C38-type MnAlGe | DFT-PBE | net moment: 0.59 μB/atom; vs observed: saturation moment per atom = 0.567 μB (Cu2Sb type)
Ag (R-3m), (11-20) slab, film thickness 4.3 Å | DFT-PBEsol | density of states within about 0.2 eV of the Fermi level: 0.256 states/eV per atom
ordered Hf0.8Zr0.2Se2 (C2/m) | r²SCAN+D3(BJ) | volume: 25.2 Å³/atom
CsNa3O2 (C2/m), (100) surface, 13.4 Å film | MACE-MPA-0 (machine-learned potential) | surface energy: 0.19 J/m2
ordered Sn0.25Si0.75O2 (P2) | rigid-ion Morse (force field) (remark: doubtful: it relaxed to a cell whose proportions differ from the given one's by over 8%) | shear modulus (Hill average): 58.19 GPa | Young's modulus (Hill average): 155.4 GPa | highest zone-centre vibration of the computed cell: 985.4 cm⁻¹ | Poisson's ratio (Hill average): 0.336 | longitudinal speed of sound in a polycrystal: 7.006 km/s | transverse speed of sound in a polycrystal: 3.484 km/s
RuCuAl4 (I422) | DFT-r2SCAN | density of states within about 0.2 eV of the Fermi level: 0.460 states/eV per atom
ordered Ga0.5Al0.5N (P3m1), (11-20) slab, film thickness 9.5 Å | DFT-PBE | ionization energy: 5.80 eV
CuCoAl2 (P4/mmm), (110) slab, film thickness 4.0 Å | DFT (LDA) | mean distance to the nearest neighbour: 2.447 Å | distance between the film's outermost nuclei: 2.065 Å | shortest distance between two atoms: 2.417 Å
ScAlO3 (R3c) | DFT-PBEsol (remark: doubtful) | mean electron mass: 2.86 m_e
ordered Zr1.5Ti0.5N (Amm2), neutral N self-interstitial, 24-atom supercell | DFT-PBE | density of states within about 0.4 eV of the Fermi level: 0.511 states/eV per atom
TiMo3CN (Imm2) | MACE-MPA-0 (machine-learned potential) | bulk modulus: 207 GPa
ordered LaAu3Sn0.5Si0.5Al (C2/m) | DFT-PBEsol (remark: doubtful: it includes the strain energy of another functional's geometry) | energy of formation: -0.55 eV/atom
hcp Pb (P63/mmc) | MEAM (force field) | volume: 30.3 Å³/atom; vs observed: volume = 29.31 Å³/atom (diffraction)
ordered Cd0.5Zn0.5Br2 (C2/m), ultrathin sheet, thickness of 2 layers | PBE+D3 | ionization energy: 7.20 eV
Cs2SnPbBr6 (P4/mmm) | DFT (LDA) (remark: doubtful: it includes the strain energy of another functional's geometry) | energy of mixing from CsPbBr3 and CsSnBr3 in the Pm-3m structure: 0.977 meV/atom
SrPbMgMoO6 (I-4) | DFT-PBE (remark: doubtful: the cell and its end members may not have kept one structure) | energy of mixing from Sr2MgMoO6 and Pb2MgMoO6 in the I4/m structure: -1.569 meV/atom
Pd3Pt5Se8 (P1) | DFT-r2SCAN (remark: doubtful: it includes the strain energy of another functional's geometry) | energy of formation: -0.38 eV/atom
ordered TaMoS2.5Te1.5 (Cm), Br at the S position (site 3 of 5), 1 of 10 replaced | PET-MAD-S 1.6 (machine-learned potential) (remark: doubtful: it includes the strain energy of another functional's geometry) | substitution energy: 0.24 eV
SnGe2CSi8 (C2) | TPSS (remark: doubtful: it includes the strain energy of another functional's geometry) | energy of mixing from SnGeSi4 and GeCSi4 in the C2221 structure: 93.42 meV/atom
Heusler LiAg2Sn | DFT-PBE | density of states within about 0.2 eV of the Fermi level: 0.228 states/eV per atom | mean Fermi velocity: 12.17 10⁵ m/s
Sn5PbCd2Se2Te6 (Fmmm) | DFT-PBEsol | energy of formation: -0.32 eV/atom
Mg2CdPbF8 (I4/mmm) | PET-MAD-S 1.6 (machine-learned potential) | volume: 12.5 Å³/atom
ordered Ga0.4Al0.6As0.8Sb0.2 (R3m) | DFT-PBE | volume: 24.8 Å³/atom
Fe2CoPd (P4/mmm) | DFT-PBE | elastic constant C11: 267.5 GPa | elastic constant C12: 85.99 GPa | elastic constant C13: 145.7 GPa | elastic constant C33: 233.8 GPa | elastic constant C44: 92.72 GPa